According to PET-MAD-S 1.6 (machine-learned potential), the Sn_Sb defect in tetragonal Ga3SbS4 in I4/mmm (1-in-4 replacement) has a substitution energy of -0.75 eV.
According to AM05, the In_Si defect (site 2 of 2) in tetragonal LaSi2TaO8 in I-4m2 (1-in-6 replacement) (remark: doubtful: it includes the strain energy of another functional's geometry) has a substitution energy of 4.96 eV.
As measured, VC (Fm-3m) has a mean surface energy of 1.35 J/m². According to GGA-PBE, cubic vanadium(IV) carbide(001) (18.5 Å slab) (remark: doubtful: it includes the strain energy of another functional's geometry) has a surface energy of 1.13 J/m².
According to PBE+D3(BJ), trigonal ordered W0.5Mo0.5S0.25Se1.75 in P3m1 has a calculated widest gap near the Fermi level of 0.662 eV and a calculated gap between filled and empty levels of 0.662 eV.
At the PET-OMAD-S (machine-learned potential) level, the (100) surface of RhCuAl4 in I422 (6.0 Å film) shows a surface energy of 1.69 J/m².
Measurements on FeCoNi (alloy, Fm-3m) find a Poisson's ratio of 0.34 (isotropic average from single-crystal sound velocities). Measurements on FeCoNi (fcc, Fm-3m) find a shear modulus of 62.1 GPa and a Young's modulus of 162.3 GPa (tensile test). According to MACE-MPA-0 (machine-learned potential), monoclinic FeCoNi in C2/m has a shear modulus (Hill average) of 73.93 GPa, a Young's modulus (Hill average) of 193.3 GPa, a Poisson's ratio (Hill average) of 0.308, a longitudinal speed of sound in a polycrystal of 5.602 km/s, a transverse speed of sound in a polycrystal of 2.953 km/s and an elastic Debye temperature of 437.7 K.
According to GGA-PBEsol, orthorhombic PdSn(001) (6.3 Å slab) has a surface energy of 1.06 J/m².
At the GGA-PBEsol level, the Si_Ga defect (site 2 of 2) in monoclinic InGa2Al3P6 in Pm (1-in-4 replacement) shows a lattice constant a of 5.408 Å, a lattice constant b of 3.962 Å, a lattice constant c of 11.70 Å, a mean distance from the doped site to its 4 nearest neighbours of 2.291 Å and a change in volume per atom of -0.883 %.
According to r²SCAN, the (110) surface of TaTiAl8 in P2/m (7.6 Å film) has a density of states within about 0.2 eV of the Fermi level of 0.513 states/eV per atom.
When undoped AlP (F-43m) is measured, the band gap is 2.45 eV (300 K). According to PBE0, the P_Al[0] defect in zinc-blende aluminum monophosphide (54-atom supercell) has a calculated widest gap near the Fermi level of 1.241 eV and a calculated gap between filled and empty levels of 1.056 eV.
At the PBE+D3(BJ) level, As substituting for S (site 1 of 3) in TiSnS3Se in P3m1 (16.7% As) shows a lattice constant a of 3.596 Å, a lattice constant c of 11.22 Å, a mean distance from the doped site to its 3 nearest neighbours of 2.607 Å and a change in volume per atom of -0.776 %.
According to GW (G0W0 from PBE), trigonal PbAs2O6 in P-31m has a calculated band gap of 3.97 eV.
At the HSE03 level, monoclinic ordered Hf0.5Zr0.5Se2 in P2_1/m shows a calculated smallest direct gap of 0.795 eV.
According to GGA-PBE, monoclinic GeHf3Si2N8 in Pm (remark: doubtful) has a hole mass (harmonic mean over directions) of 1.525 m_e.
According to GGA-PBEsol, rhombohedral ordered CdS0.75Te0.25(11-20) in R-3m (5.8 Å slab) has a density of states within about 0.2 eV of the Fermi level of 0.417 states/eV per atom.
According to GGA-PBEsol, SnGe4Si in P3m1 (remark: doubtful) has a density of states within about 0.2 eV of the Fermi level of 0.051 states/eV per atom.
According to GGA-PBEsol, N substituting for O (site 2 of 2) in Mg2SiO4 in P-3m1 (12.5% N) has a net spin moment of the cell of 1 μB and a largest spin moment on one atom of 0.491 μB.
At the MACE-MPA-0 (machine-learned potential) level, a neutral Sr vacancy in Ba2SrSi6 in P-1 (36-atom cell, from the pure elements) shows a formation energy of 2.24 eV.
Measurements on H4NF (P63mc) find a volume of 10.17 Å³/atom (diffraction). At the LDA level, H4NF in P63mc shows a volume of 9.4 Å³ per atom.
At the PBE+D3(BJ) level, the Va_S[0] defect (next to 3 Mo) in trigonal MoVS2Se2 in P3m1 (pure-element reservoirs, 24-atom supercell) shows a formation energy of 3.52 eV.
At the GGA-PBEsol level, monoclinic Li2Au5(110) in C2/m (8.0 Å slab) shows a surface energy of 1.19 J/m².
At the GGA-PBE level, the (001) surface of FeSi-type OsSi in P213 (7.2 Å film) shows a surface energy of 2.52 J/m².
At the GGA-PBEsol level, the v_O[0] defect in cubic tungstic oxide (32-atom simulation cell, O-rich chemical potentials) (remark: doubtful: it includes the strain energy of another functional's geometry) shows a formation energy of 3.52 eV.
According to GGA-PBEsol, a free-standing 2D crystal of ordered In0.5Ga0.5Se0.5Te0.5 (remark: doubtful) has an electron affinity of 4.50 eV.